K4MnAs2S8 (P2/c): theory against experiment

Volume. Calculations give 26.16 Å³/atom with r2SCAN+rVV10. Measurements give 26.67 Å³/atom (293 K, diffraction).